DFT results

| formula | space group | system | experiment | method | remark | result |
|---|---|---|---|---|---|---|
| Mn2STe | P21/m | -2.4% uniaxial strain along [001] | - | DFT-PBE | - | largest spin moment on one atom 4.045 μB; energy relative to the unstrained cell 3.198 meV/atom; uniaxial stress, positive in tension -2.018 GPa |
| FeTiSbO6 | P42nm | - | - | DFT-r2SCAN | - | largest spin moment on one atom 4.160 μB |
| Li2MnInF7 | Imma | - | - | PBE+U | - | largest spin moment on one atom 4.660 μB |
| rhombohedral ordered EuGa0.5Al1.5 | R-3m | - | - | DFT (LDA) | - | largest spin moment on one atom 6.677 μB |
| orthorhombic SnAl4Mn | C2221 | - | - | DFT-PBE | - | largest spin moment on one atom 3.010 μB |
| orthorhombic Co9Cr3O16 | C222 | - | - | DFT-r2SCAN | - | largest spin moment on one atom 2.750 μB |
| rhombohedral Ti2SrB2O7 | R32 | - | - | r2SCAN0 | - | largest spin moment on one atom 0.956 μB |
| monoclinic FeCr3Li4O8 | C2 | - | - | DFT-r2SCAN | - | largest spin moment on one atom 4.090 μB |
| tetragonal Cr3Hg2O8 | P4bm | - | - | PBE+U | - | largest spin moment on one atom 1.290 μB |
| rhombohedral SbFeO3 | R3c | - | - | WC | not the ground state | largest spin moment on one atom 3.559 μB |
| Mg2MnAs2O9 | I4cm | - | - | PBE+U | - | largest spin moment on one atom 2.720 μB |
| monoclinic MnCuBa2F9 | P21 | - | - | PBE+U | - | largest spin moment on one atom 3.850 μB |
| Ni6WO12 | R-3 | - | - | PBE+U | - | largest spin moment on one atom 1.510 μB |
| fresnoite-type Tl2V3O8 | - | - | - | PBE+U | - | largest spin moment on one atom 1.020 μB |
| orthorhombic Mn2RbF7 | Cmmm | - | - | DFT-r2SCAN | - | largest spin moment on one atom 3.760 μB |
| NaCoO2 | Pmmn | +2% uniaxial strain along [001] | - | DFT-PBEsol | - | largest spin moment on one atom 1.526 μB |
| monoclinic NiMnBa3O6 | C2/c | - | - | DFT-r2SCAN | - | largest spin moment on one atom 3.680 μB |
| orthorhombic V2Mn4O13 | Fmmm | - | - | DFT-r2SCAN | - | largest spin moment on one atom 2.870 μB |
| CrOBr | - | two-dimensional (2D) nanosheet, +1.5% equibiaxial in-plane strain | - | DFT-PBE | - | largest spin moment on one atom 2.587 μB |
| Mo2VTaSe8 | - | two-dimensional (2D) nanosheet | - | HSE03 | - | largest spin moment on one atom 1.316 μB |
| Rb3MgCo2F9 | P4/mmm | - | - | PBE+U | - | largest spin moment on one atom 2.800 μB |
| cubic FePd | Pm-3m | - | FePd (CuAuI type, P4/mmm): ordered moment = 2.85 μB (for Fe) | DFT-PBE | not the ground state | largest spin moment on one atom 3.090 μB |
| La2Mn2O3Se2 | I4/mmm | -3% uniaxial strain along [100] | unstrained La2Mn2O3Se2 (I4/mmm): ordered moment = 4.147 μB (for Mn, 6 K, neutron powder diffraction) | DFT-r2SCAN | - | largest spin moment on one atom 3.928 μB; energy relative to the unstrained cell 7.185 meV/atom; uniaxial stress, positive in tension -4.335 GPa |
| trigonal Ta2Mn2Cd2O9 | P-3c1 | - | - | PBE+U | - | largest spin moment on one atom 4.630 μB |
| FePS3 | C2/m | - | ordered moment = 4.52 μB (monoclinic layered, single crystal, for Fe, 2 K, single-crystal neutron diffraction) | r2SCAN+rVV10 | - | largest spin moment on one atom 3.504 μB |
| orthorhombic FeNa2O4 | Cmcm | -2.4% biaxial (001) strain at constant perpendicular cell length | - | DFT-HSE06 | - | largest spin moment on one atom 1.481 μB |
| Mn2Ni2W2O9 | P-3c1 | - | - | PBE+U | - | largest spin moment on one atom 4.600 μB |
| orthorhombic Mn3Ba2LiO6 | Fmmm | - | - | PBE+U | - | largest spin moment on one atom 3.380 μB |
| orthorhombic Ni5Co8B4 | Cmmm | - | - | DFT-PBE | - | largest spin moment on one atom 1.110 μB |
| orthorhombic VBa2Na3O6 | Fddd | - | - | DFT-r2SCAN | - | largest spin moment on one atom 0.000 μB |
| Bi2Mn2O3Se2 | I4/mmm | +2% uniaxial strain along [100] | - | DFT-HSE06 | not the ground state | largest spin moment on one atom 4.024 μB |
| NbVO4 | I41md | - | - | DFT-r2SCAN | - | largest spin moment on one atom 1.719 μB |